Calculations on ZnCN2 (space group I-42d) with an optimally tuned hybrid (PBE-based) yield a tuned share of exact exchange at short range of 30.2 % and a spread of the Wannier function that it's tuned on of 1.20 Å².
With r²SCAN, we obtain for VPt3 (space group Pm-3m) a volume of 14.8 Å³ per atom. In experiments on it, the volume is 14.59 Å³/atom (diffraction).
Calculations on a (331)-oriented surface of Gd2Al3 (space group Fdd2) with r²SCAN yield a surface energy of 1.21 J/m².
Calculations on KAg2TaSe4 (space group Ama2) with DD-RSH-CAM with spin-orbit coupling yield a theoretical excess of the least direct gap over the band gap by DD-RSH-CAM of 0.00 eV.